AuPd2Al4 (Cmmm) was studied in PET-OMat-S (machine-learned potential), where its lowest q = 0 optical phonon frequency ν_opt (minus sign if imaginary) equals 71.80 cm^-1. Within MACE-MPA-0 (machine-learned potential), Ta2NbWRu2 (Cmmm, no. 65) (at 10 GPa) is found to have a lowest q = 0 optical phonon frequency ν_opt (minus sign if imaginary) of 101.4 cm^-1. Within PBEsol+DMFT, CuSiSO2 (Pmc2_1, no. 26) (at 4 GPa) is found to have a highest long-lived on-site d-electron moment in the paramagnetic (PM) phase of 0.048 μB, a highest instantaneous on-site magnetic moment of the d electrons of 0.407 μB and a quasi-particle mass in units of the bare band mass of 1.027. Within SevenNet-0 (machine-learned potential), CaAlGa3O7 (P1, no. 1) is found to have a v_t (polycrystal) of 3.053 km s⁻¹ and a Debye temperature Θ_D from the average sound velocity of 426.4 K. Within DFT (LDA), BaSrGe4P4 (P2/m) (remark: doubtful: it includes the strain energy of another functional's geometry) is found to have an enthalpy of mixing ΔH_mix from the R-3m end members SrGe2P2 and BaGe2P2 of 2.784 meV per atom. Pt3Ge2 (P-3m1) (on the lattice of Rh3Ge2) was studied in optB88-vdW, where its D(E) averaged from about 0.2 eV below to about 0.2 eV above E_F equals 0.666 states/eV per atom. Within hybrid DFT (HSE06), VRuNi2 (P4/mmm, no. 123) is found to have a lowest q = 0 optical phonon frequency ν_opt (minus sign if imaginary) of 137.7 cm^-1. Zr2N (P-3m1, no. 164) was studied in DFT (r2SCAN), where its crystallographic density D_x equals 6.627 g/cm³, its average distance from each atom to its closest neighbor equals 2.281 Å, its lattice parameter along the a axis equals 3.288 Å, its cell parameter along the c axis equals 5.259 Å and its mean Zr-site bond distance (CN = 3) equals 2.281 Å. PbHgS2 (Amm2, no. 38) was studied in r2SCAN+rVV10, where its cell volume per atom equals 24.3 Å³/atom. Within rev-vdW-DF2, NaAlO2 (P41212) is found to have a calculated E_gap of 3.77 eV. Within DFT (PBEsol), K2WO4 (I-42m) is found to have an enthalpy of formation of -2.17 eV/atom. When K2WO4 (C2/m) is measured, the formation enthalpy is -1582 kJ/mol (298.15 K, assessed thermochemical value). Within hybrid DFT (HSE06), LaTaO4 (I4_1/amd, no. 141) is found to have a lowest q = 0 optical phonon frequency ν_opt (minus sign if imaginary) of 83.34 cm^-1. Within PET-OMat-S (machine-learned potential), LaLiZn2Al (Imm2, no. 44) is found to have a cell volume per atom of 20.5 Å³/atom. Within DFT (PBEsol), Nb4Ta3TiSi4 (C2/m) (remark: doubtful: the cell and its end members may not have kept one structure) is found to have an enthalpy of mixing ΔH_mix from the I4/mmm end members NbTiSi and NbTaSi of -2.953 meV per atom. Co3CuAl2 (P4mm, no. 99) (+1.5% biaxial strain in the (001) plane) was studied in hybrid DFT (HSE06), where its magnetic moment per atom equals 0.87 μB per atom. LaAg2Al3 (P6/mmm, no. 191) was studied in DFT (LDA), where its calculated E_gap equals 0.00 eV. Hf2PtS4Se2 (C2/m, no. 12) was studied in rVV10, where its hole effective mass m_h* harmonically averaged over directions equals 0.428 m_e. Within DD-r2SCANH, RhAsSe (P213) is found to have a calculated E_gap of 1.37 eV. BSe (R-3m) (+0.8% biaxial strain in the (0001) plane) was studied in r2SCAN+D3(BJ), where its energy difference ΔE with respect to the unstrained lattice equals 1.838 meV per atom and its ⟨σ_∥⟩ (tension positive) equals 2.315 GPa. HgZnSe2 (Pmc2_1, no. 26) was studied in Stillinger-Weber (force field), where its bulk elastic modulus equals 58 GPa. Within DFT (r2SCAN), Ta2IrCo3 (R-3m, no. 166) (remark: doubtful: the cells may be in different spin or electronic states, so their differences needn't come from the stated change) is found to have a lowest q = 0 optical phonon frequency ν_opt (minus sign if imaginary) of 94.05 cm^-1. LiCdSeCl (R3m, no. 160) was studied in DFT (r2SCAN), where its average κ_L at 300 K equals 2.583 W/(m K), its lattice thermal conductivity κ_⊥ (normal to c) at 300 K equals 2.690 W/(m K), its lattice contribution to the c-axis thermal conductivity at 300 K equals 2.369 W/(m K) and its directionally averaged lattice thermal conductivity at 300 K without isotope scattering equals 2.614 W/(m K). Within DFT (r2SCAN), Hf2TaNbGe2 (Immm) is found to have an enthalpy of formation of -0.66 eV/atom. Within DFT (LDA), Ta2W2Ir (I4/mmm, no. 139) is found to have a calculated E_gap of 0.00 eV. Within DFT (LDA), MgTiO3 (Cmc21) is found to have a calculated E_gap of 2.45 eV. As measured, MgTiO3 (geikielite, R-3) has a band gap of 3.7 eV. ScRuCoP2 (I-4m2, no. 119) was studied in DFT (PBEsol), where its cell volume per atom equals 13.4 Å³/atom. Within HISS, RbBrF2 (R-3m, no. 166) (-1.5% biaxial strain in the (0001) plane) is found to have a cell volume per atom of 27.0 Å³/atom. InScGaAl2N5 (Cm, no. 8) was studied in DFT (PBEsol) (remark: without LO-TO splitting), where its highest optical phonon frequency at Γ equals 727 cm^-1. Within DFT (LDA), GaBrI2 (P-1) is found to have an electron effective mass of 0.85 m_e. Within DFT (r2SCAN), Ba2CoAuN (P4/mmm, no. 123) (at 3 GPa) is found to have a ΔV/V_0 of -4.222 %. Within LC-ωPBE, RbAu (Fm-3m) (on the lattice of CsAu) is found to have a calculated E_gap of 6.97 eV. Sc2SnSe5 (P-1, no. 2) was studied in PET-OMAD-S+D3(BJ) (machine-learned potential), where its enthalpy of formation equals -1.05 eV/atom.